DFT results

Crystal  Space group  System  Functional  Remark  Result  expt.
CoFe  -  slab model of the (110) surface, ~12 Å thick, outermost Fe replaced by Pt  DFT (LDA)  -  mean distance to the nearest neighbour 2.365 Å; height between the outermost atoms 10.31 Å; distance from a replaced site to the nearest atom of the rest of the film 2.425 Å  -
GaB2As3  Imm2  (100) surface, 5.4 Å film  DFT (PBE)  -  ionization energy 5.29 eV  -
BaCa3F4Cl4  I4mm  -  PBE0@PBE  -  calculated band gap 7.86 eV  -
Ge2Sn3Si3  R3m, No. 160  -  PET-OMAD-S (machine-learned potential)  doubtful: the cell and its end members may not have kept one structure  energy of mixing from GeSi3 and GeSn3 in the R3m structure 90.42 meV/atom  -
NbReSi  P-62m  Ge substituting for Si (6-fold site), 16.7% Ge  SCAN  -  density of states within about 0.4 eV of the Fermi level 0.567 states/eV per atom  -
HfTiGe2Si2  C2, No. 5  (100) surface, 4.4 Å thick layer  DFT (r2SCAN)  -  density of states within about 0.2 eV of the Fermi level 0.586 states/eV per atom  -
InGaSeTe  P3m1, No. 156  atomically thin sheet, 3-layer  optB88-vdW  doubtful  ionization energy 5.17 eV  -
alpha-cristobalite SiO2  P4_32_12, No. 96  -  MACE-MPA-0+D3(BJ) (machine-learned potential)  -  volume 14.0 Å³/atom  volume 14.35 Å³/atom (diffraction)
AuCrO2  R-3m, No. 166  (11-20) surface, 9.1 Å thick layer  PET-OMat-S (machine-learned potential)  -  surface energy 1.24 J/m2  -
GaAl2As3  Imm2, No. 44  (010) surface, 12.1 Å thick layer  DFT (r2SCAN)  -  electron affinity 4.14 eV  -
GaAl5N6  P3m1, No. 156  scandium on the aluminum site (ScAl) (site 3 of 5), 1/20 substitution  DFT (PBEsol)  -  substitution energy 0.19 eV  -
BaSi2  -  slab model of the (11-20) surface, ~10 Å thick, outermost Ba replaced by Sc  DFT (PBEsol)  -  density of states within about 0.2 eV of the Fermi level 0.504 states/eV per atom  -
WReCo2P2  Pmn2_1, No. 31  (100) surface, 5.7 Å thick layer  SevenNet-l3i5 (machine-learned potential)  -  surface energy 1.78 J/m2  -
NiFe  Cmmm  (010) surface, 10.8 Å film  DFT (PBE)  -  mean distance to the nearest neighbour 2.485 Å; distance between the film's outermost nuclei 8.918 Å; shortest distance between two atoms 2.463 Å  -
CaZn2Sb2  P-3m1  (11-20) surface, 6.6 Å film  DFT (LDA)  -  ionization energy 4.01 eV  -
MoO3-II  P2_1/m, No. 11  -  DFT (PBEsol)  -  calculated band gap 1.99 eV  MoO3 (orthorhombic layer structure, Pbnm, Pnma): band gap 3.05 eV (298 K)
FeCo3  P2/m  (100) surface, 8.4 Å film  SevenNet-0 (machine-learned potential)  -  surface energy 2.36 J/m2  -
Ti2MnCo  P4/mmm, No. 123  -  DFT (PBE)  -  bulk modulus 178 GPa  -
Ga2TeSe  -  neutral Ga vacancy (site 2 of 6) in a sheet, 36-atom cell, from the pure elements  revPBE  doubtful: it includes the strain energy of another functional's geometry  defect formation energy 1.55 eV  -
LiIr3  Imm2, No. 44  -  DFT (PBE)  -  density of states within about 0.4 eV of the Fermi level 0.688 states/eV per atom  -
Sr2PbO4-type Cd2SnO4  -  (010) surface, 14.9 Å thick layer  DFT (r2SCAN)  -  electron affinity 5.08 eV  -
TiSi  P6_3/mmc, No. 194  (10-10) surface, 11.8 Å thick layer  DFT (PBEsol)  -  density of states within about 0.2 eV of the Fermi level 0.588 states/eV per atom  -
WMo2  Cmcm, No. 63  (001) surface, 4.4 Å thick layer  PET-OMAD-S (machine-learned potential)  -  surface energy 3.04 J/m2  -
BaSrF4  R-3m, No. 166  calcium on the strontium site (CaSr), 1/4 substitution  DFT (r2SCAN)  -  calculated widest gap near the Fermi level 6.957 eV; calculated gap between filled and empty levels 6.957 eV  -